| formula | space group | case | functional | remark | calculated band gap E_g [eV] | lab value |
|---|---|---|---|---|---|---|
| rock-salt SrS | - | +1.5% (001) biaxial strain | GW (G0W0 from PBE) | - | 3.91 | unstrained SrS (Fm-3m): band gap 4.1 eV (298 K) |
| ordered InP0.5As0.5 | #115 | - | DFT-LDA | doubtful: the gap is so narrow that the bands may be crossed or inverted | 0.09 | - |
| HfSnO4 | #65 | - | DFT-LDA | - | 2.22 | - |
| MgAgAs-type PtTiGe | - | at 3 gigapascals | GW (G0W0 from PBEsol) | - | 1.28 | - |
| C | #227 | - | non-SCC DFTB (tight binding) | - | 7.76 | band gap 5.45 eV (diamond, 298 K) |
| B1 NaCl | - | - | DFT (PBE) | - | 4.97 | band gap 8.5 eV (rock-salt, approximate) |
| Al2GaN3 | #139 | - | DFT (PBE) | - | 2.36 | Al2GaN3 (alloy, P63mc): band gap 4.87 eV (film, optical transmittance and reflectance) |
| Mg3Sb2 | P-3m1 | - | r2SCAN meta-GGA | - | 0.57 | band gap 0.82 eV (0 K) |
| Be4Te3S | P-43m | - | PBE0@PBE | - | 3.15 | - |
| rock-salt CaTe | - | at 1 gigapascals | GW (G0W0 from PBE) | - | 2.65 | CaTe (Fm-3m) at ambient pressure: optical gap 4.1 eV |
| ZB InP | - | uniaxial strain ε = +2.4% along [111] | GW (G0W0 from PBE) | - | 0.99 | unstrained InP (sphalerite, F-43m): band gap 1.35 eV (at Γ) |
| YP | #225 | - | HSE06 hybrid DFT | - | 0.00 | band gap 1.0 eV |